First-principles data

Within HSE06 hybrid DFT, Rb<sub>3</sub>SbO<sub>2</sub>Cl<sub>4</sub> (P4/mbm) is found to have a calculated minimum vertical gap between the valence and conduction bands of 3.08 eV.

Within HSE06 hybrid DFT, Cs2C7N10 (P1) is found to have a calculated minimum vertical gap between the valence and conduction bands of 3.34 eV.

Within the Bethe-Salpeter equation (on r2SCAN's bands, from G0W0's gap), forsterite (Mg<sub>2</sub>SiO<sub>4</sub>) (gap: G0W0) is found to have a calculated first bright exciton energy (based on the G0W0 gap) of 8.14 eV.

Within PBEsol+DMFT at 600 K, paramagnetic, NaMn<sub>2</sub>AsS (P4mm) (double counting: following, kelvin: 600) is found to have a DMFT bandgap E<sub>g</sub> in the PM phase of 1.4 eV, a maximum persistent local magnetic moment along one axis in the paramagnetic state (DMFT) of 4.6 μ_B and a maximum root-mean-square z component of the instantaneous local moment in DMFT of 4.65 μ_B.

Within r2SCAN meta-GGA, ZrTi<sub>2</sub>Cr<sub>3</sub>Ge<sub>3</sub> (Amm2) is found to have a crystal density of 6.56 g cm⁻³, a signed distance to the hull of all other phases (positive above) of 58 meV atom⁻¹, a cohesion energy of 4.59 eV/atom and a DOS at the Fermi level of 0.41 per eV per atom.

C<sub>2</sub>NS<sub>2</sub> (P2/c) was studied in r2SCAN+D4, where its cell volume per atom equals 17.2 Å³ per atom.

KTlSe (F-43m) was studied in HSE06 hybrid DFT, where its calculated electronic band gap equals 1.84 eV.

Cs<sub>4</sub>MgCr<sub>3</sub>Br<sub>12</sub> (Im-3) was studied in r2SCAN meta-GGA, where its maximum local moment m<sub>max</sub> equals 3.60 μ_B, its saturation magnetization equals 0.23 T, its magnitude of the spin polarisation P at the Fermi energy equals 100 % and its magnetic energy difference ΔE = E<sub>other</sub> − E<sub>FM</sub> (lowest-energy other order) equals 80 meV per magnetic atom.

Within r2SCAN+rVV10, Tl2PbCdSe4 (I222) is found to have a formation enthalpy of -0.46 eV/atom.

CsBrF6 (P63mc) was studied in DFT (PBE), where its net spin moment equals 0.00 μ_B/atom.

As measured, Ba5In4Te4S7 (Imm2) has a band gap of 2.13 eV (optical absorption edge). Within DD-r2SCANH with spin-orbit coupling, Ba5In4Te4S7 (Imm2) is found to have a calculated electronic band gap of 2.47 eV.

Within r2SCAN meta-GGA, Li2Mn4Au3 (C2) is found to have a net spin moment of 0.00 μ_B/atom.

RaSrSnO<sub>4</sub> (Aem2) was studied in r2SCAN meta-GGA, where its cell volume per atom equals 16.2 Å³ per atom.

Within r2SCAN+rVV10, Cs<sub>2</sub>PtS<sub>2</sub> (Immm) is found to have a cell volume per atom of 28.4 Å³ per atom.

DyBO3 (C2/c) was studied in r2SCAN+rVV10 (remark: 4f levels left out), where its calculated minimum vertical gap between the valence and conduction bands equals 6.08 eV.

Within HSE06 hybrid DFT, BiAsO3 (P21/m) is found to have a calculated minimum vertical gap between the valence and conduction bands of 3.27 eV.

Within DFT (PBE), ScPtGa (Pnma) is found to have a formation enthalpy of -1.06 eV/atom.

Within DFT (PBE), Tm<sub>2</sub>WO<sub>6</sub> (P312) is found to have a formation enthalpy of -2.99 eV/atom.

Within r2SCAN meta-GGA, Li8Sr2Ga9 (R3) is found to have a crystal density of 4.11 g cm⁻³, a cohesion energy of 2.57 eV/atom and a DOS at the Fermi level of 0.354 per eV per atom.

Within DFT (PBE), LaRhP (I-4m2) is found to have a formation enthalpy of -1.09 eV/atom.

Within DFT (PBE), La<sub>2</sub>ZrTe<sub>6</sub> (P-62m) is found to have a crystal density of 6.98 g cm⁻³, a signed distance to the hull of all other phases (positive above) of 116 meV atom⁻¹, a cohesion energy of 4.36 eV/atom and a DOS at the Fermi level of 0.63 per eV per atom.

KSnAs (P6<sub>3</sub>mc) was studied in optB86b-vdW, where its formation enthalpy equals -0.42 eV/atom.

ZrCo<sub>3</sub>B<sub>2</sub> (P6/mmm) was studied in r2SCAN meta-GGA, where its crystal density equals 7.90 g cm⁻³, its signed distance to the hull of all other phases (positive above) equals 57 meV atom⁻¹, its cohesion energy equals 5.85 eV/atom and its DOS at the Fermi level equals 0.45 per eV per atom.

Na<sub>2</sub>CuBe<sub>3</sub>P<sub>3</sub> (P6<sub>3</sub>mc) was studied in r2SCAN+rVV10, where its crystal density equals 2.69 g cm⁻³, its signed distance to the hull of all other phases (positive above) equals 38 meV atom⁻¹ and its cohesion energy equals 3.62 eV/atom.

ScTaFe<sub>4</sub> (F-43m) was studied in r2SCAN meta-GGA, where its crystal density equals 8.93 g cm⁻³, its signed distance to the hull of all other phases (positive above) equals 9 meV atom⁻¹, its cohesion energy equals 5.23 eV/atom and its DOS at the Fermi level equals 0.59 per eV per atom.

K<sub>3</sub>FeBrF<sub>5</sub> (P4/m) was studied in r2SCAN+U, where its net spin moment equals 0.00 μ_B/atom.

Within r2SCAN+U, VF3 (Fd-3m) is found to have a calculated electronic band gap of 1.20 eV.

Measurements on Ge (Fd-3m) find a Young's modulus of 131.6 GPa (isotropic aggregate from single-crystal data). Measurements on Ge (cubic, Fd-3m) find a shear modulus of 53.82 GPa (298 K). Measurements on Ge (diamond, Fd-3m) find a bulk modulus of 75 GPa (single crystal, adiabatic). Within r2SCAN meta-GGA, beta-tin Ge is found to have a bulk modulus of elasticity of 77 GPa, a shear modulus G of 46 GPa and a Young's modulus E of 115 GPa.

CuSbCl<sub>6</sub> (R3) was studied in r2SCAN+rVV10, where its crystal density equals 3.34 g cm⁻³, its signed distance to the hull of all other phases (positive above) equals 46 meV atom⁻¹ and its cohesion energy equals 2.72 eV/atom.

Within r2SCAN+U, CoFe<sub>3</sub>O<sub>6</sub> (R3) is found to have a calculated minimum vertical gap between the valence and conduction bands of 2.21 eV.

CuAu I was studied in DFT (PBE), where its net spin moment equals 0.00 μ_B/atom.

Experiment gives Ag2F (P-3m1) a volume of 14.56 Å³/atom (diffraction). Within HSE06 hybrid DFT, Ag<sub>2</sub>F (P-4m2) is found to have a cell volume per atom of 16.6 Å³ per atom.